1. In2Te3 (indium sesquitelluride) [P2_1/m]: DFT-r2SCAN lowest optical phonon at the zone centre (negative if imaginary) 10.24 cm⁻¹
2. Ca2Al2O5 (C2A) [Ima2]: MACE-MPA-0 (machine-learned potential) volume 11.7 Å³/atom
3. SnTe (stannous telluride) [Pnma], under biaxial strain of -3% in the (100) plane: DFT (LDA) (remark: without LO-TO splitting) highest zone-center phonon frequency 132 cm-1
4. InGa3As2P2 [Amm2]: SG4 formation energy -0.25 eV/atom
5. rhombohedral tetraaluminium tricarbide, under biaxial strain of -2% in the (10-10) plane: DFT-r2SCAN lattice constant a 3.344 Å, lattice constant c 24.43 Å, density 3.079 g/cm³, mean distance to the nearest neighbour 1.935 Å, shortest distance from C to its first shell of neighbours 1.885 Å, longest distance from C to its first shell of neighbours 2.190 Å; vs experiment: unstrained Al4C3 (D7_1, R-3m): a = 3.32, c = 24.95 Å; unstrained Al4C3 (R-3m): density = 2.99 g/cm³ (theoretical density)
6. Rb3K3TeS2Se3 [R3]: DFT-r2SCAN formation energy -1.09 eV/atom
7. CsKAuAs [P21/m], at 2 GPa: DFT-r2SCAN volume 30.7 Å³/atom
8. Mg2Hg3S5 [R-3m]: DFT-HSE06 volume 19.6 Å³/atom
9. HgTiO3 (mercury titanate) [R-3]: LDA (VWN) theoretical band gap 1.51 eV
10. MnPt5 [Cmmm]: MS-B86bl density of states within about 0.2 eV of the Fermi level 0.941 states/eV per atom, spin polarisation near the Fermi level 17.17 %, largest spin moment on one atom 4.000 μB
11. HfSn2Te6 [R-3], at 2 GPa: MN15-L theoretical band gap 0.00 eV
12. BaZrPt [P4/nmm]: MACE-MPA-0 (machine-learned potential) shear modulus (Hill average) 17.82 GPa, Young's modulus (Hill average) 46.27 GPa, elastic constant C11 98.64 GPa, elastic constant C12 31.38 GPa, elastic constant C13 27.87 GPa, elastic constant C33 32.09 GPa
13. Mg2Hg2ZnS5 [R3m], -1.5% biaxial strain in the (11-20) plane: MACE-MPA-0 (machine-learned potential) energy relative to the unstrained cell 2.980 meV/atom, mean in-plane stress, positive in tension -1.311 GPa
14. Ge3N4 (trigermanium tetranitride) [P31c], under biaxial strain of +1.2% in the (11-20) plane: DFT-HSE06 theoretical smallest direct gap 3.729 eV
15. PbCdSSe [R3m]: DFT (LDA) volume 23.0 Å³/atom
16. PtS2 (platinum disulphide) [Fd-3m]: AM05 volume 20.6 Å³/atom; vs experiment: PtS2 (P-3m1): volume = 18.26 Å³/atom (diffraction)